With BLYP, we obtain for CdCl2-type manganous chloride (remark: it relaxed far from the starting structure) a theoretical band gap of 2.15 eV.
Calculations on LuNi2B2C (I4/mmm) with r²SCAN+rVV10 yield an isotropic shear modulus of 84.8 GPa, an isotropic Young's modulus of 224 GPa, an isotropic Poisson's ratio of 0.321, an elastic constant C11 of 310 GPa, an elastic constant C12 of 178 GPa and an elastic constant C13 of 139 GPa. In the lab, LuNi2B2C (I4/mmm) shows a C11 of 293.9 GPa (77 K, ultrasonic phase method) and a C12 of 163.4 GPa (77 K, ultrasonic phase method).
Calculations on Ba5B3O9F (Pnma) with PBEsol yield a volume of 15.9 Å³ per atom. Measurements on it find a volume of 16.12 Å³/atom (293 K, diffraction).
Calculations on α-zirconium monosilicide with HSE06+D3 yield a formation energy of -1.16 eV per atom. In experiments on it, the formation enthalpy is -35 kcal/mol, or -0.759 eV/atom (B27 orthorhombic).